Calculated properties

PBE run on GeSi5N8 in I-4, Hf substituting for Si (site 1 of 2), 1 in 10 finished: calculated widest gap near the Fermi level = 3.266 eV, calculated gap between filled and empty levels = 3.266 eV
PBEsol run on Ir2Pd3 in Immm, no. 71, (001) face, 13.6 Å thick film finished: work function = 4.99 eV
SevenNet-l3i5 (machine-learned potential) run on CoGeNiSiV2 in I212121, no. 24 finished: volume = 13.9 Å³/atom
PBE+D3(BJ) run on WReS2Te2 in Pm, sheet, 2 layers finished: mean distance to the nearest neighbour = 2.491 Å, height between the outermost atoms = 10.84 Å, mean spacing of the layers = 6.881 Å
r2SCAN run on Ge3N8Si2Sn in Pm, no. 6 finished: electron effective mass = 0.31 m_e
PBEsol run on NbW in Cmmm, (010) surface, 15.9 Å film finished: work function = 4.87 eV
RPBE+D3 run on rutile-type O2Si, (100) face, 4.2 Å thick film finished: calculated band gap = 4.69 eV [observed: bulk O2Si (P42/mnm): optical gap = 8.75 eV (single crystal, 290 K, optical absorption threshold)]
PBEsol+D3(BJ) run on CdH4MgO4 in C2/m, no. 12, atomically thin sheet, 2-layer finished: calculated smallest direct gap = 2.675 eV
PBEsol run on NaCl-type BaS, (110) face, 6.7 Å thick film finished: mean distance to the nearest neighbour = 3.097 Å, distance between the film's outermost nuclei = 4.301 Å, shortest distance between two atoms = 3.087 Å
r2SCAN run on KCu4Se3 in P4/mmm, Hf substituting for K, 1 in 4 (remark: doubtful: two programs disagree under PBEsol) finished: lattice constant c = 9.643 Å
LDA (VWN) run on N3NbTaV in Amm2, no. 38, C replacing N (C_N) (next to 2 Ta and 4 V), 16.7% C-doped (remark: doubtful) finished: density of states within about 0.4 eV of the Fermi level = 0.331 states/eV per atom
MACE-MPA-0 (machine-learned potential) run on CuFeSe2 in P3m1 finished: shear modulus (Hill average) = 11.22 GPa, Young's modulus (Hill average) = 31.53 GPa, elastic constant C11 = 61.81 GPa, elastic constant C12 = 45.34 GPa, elastic constant C13 = 48.34 GPa, elastic constant C33 = 102.4 GPa
PBEsol run on ordered CdSe0.25Te0.75 in P3m1, no. 156 finished: lattice constant a = 4.522 Å, lattice constant c = 14.80 Å
PBEsol run on ordered Mg0.5Zn0.5Se in R3m, no. 160, (11-20) face, 6.1 Å thick film finished: mean distance to the nearest neighbour = 2.432 Å, distance between the film's outermost nuclei = 4.482 Å, shortest distance between two atoms = 2.371 Å
PBE0@PBE run on ClFHNa in R3m, no. 160, (11-20) face, 8.1 Å thick film finished: calculated band gap = 7.05 eV
rSCAN run on Ga2NP in R3m, no. 160, S replacing N (SN), 1/7 substitution finished: density of states within about 0.4 eV of the Fermi level = 0.095 states/eV per atom
PBE+D3(BJ) run on NbW2MoSe8 in Pmm2, neutral Se vacancy (next to 2 Nb and 1 W), 24-atom cell finished: density of states within about 0.4 eV of the Fermi level = 0.194 states/eV per atom
PBE run on α-CdO4S, (100) face, 9.9 Å thick film finished: calculated band gap = 2.75 eV
LDA run on Li2ScBiS4 in C2/m, (010) surface, 3.8 Å film finished: electron affinity = 3.01 eV
PBE run on BiSbSeTe2 in P-1 finished: lattice constant a = 4.316 Å, lattice constant b = 7.472 Å, lattice constant c = 10.99 Å
LDA run on GeN4SiSn in Pm, no. 6, neutral N vacancy (VN) (site 4 of 8), 28-atom supercell, referenced to the pure elements (remark: doubtful: it includes the strain energy of another functional's geometry) finished: formation energy = 5.58 eV
PBEsol run on Na3TlTe3 in Pm-3m finished: calculated band gap = 0.00 eV
PBEsol run on ordered Zr0.5Ti0.5H in Pmmm, no. 47, neutral antisite Zr on the Ti sublattice (ZrTi), 32-atom simulation cell finished: density of states within about 0.4 eV of the Fermi level = 0.595 states/eV per atom
PBE run on AsGa2N in P-4m2, no. 115, neutral N vacancy (VN), 32-atom simulation cell finished: calculated gap between filled and empty levels = 0.000 eV
PBEsol run on HgP4 in P21/c, no. 14, (010) face, 13.0 Å thick film finished: calculated band gap = 0.44 eV
LDA run on S6Sn2Zr, P replacing S (PS) (next to 1 Sn and 2 Zr) in a sheet, 5.56% P-doped (remark: doubtful) finished: work function = 6.42 eV
MACE-MPA-0 (machine-learned potential) run on Rh3Si2 in P-3m1, (0001) surface, 5.0 Å film finished: surface energy = 1.81 J/m2
PBEsol run on Mo3N2Ti in Imm2, no. 44, (010) face, 8.4 Å thick film finished: surface energy = 2.20 J/m2
r2SCAN run on Pt2Si3V in Pmc21, no. 26, neutral antisite Pt on the vanadium sublattice (Pt_V), 24-atom simulation cell finished: density of states within about 0.4 eV of the Fermi level = 0.267 states/eV per atom
PBEsol run on Be2CoMn in Fm-3m, no. 225, (110) face, 7.4 Å thick film finished: density of states within about 0.2 eV of the Fermi level = 0.618 states/eV per atom, spin polarisation near the Fermi level = -22.25 %, largest spin moment on one atom = 2.774 μB
SevenNet-l3i5 (machine-learned potential) run on La2OSSe in Pmn21, no. 31 finished: formation energy = -2.64 eV/atom
PET-MAD-S 1.6 (machine-learned potential) run on C3GeSi3Sn in Cm, no. 8 finished: formation energy = 0.30 eV/atom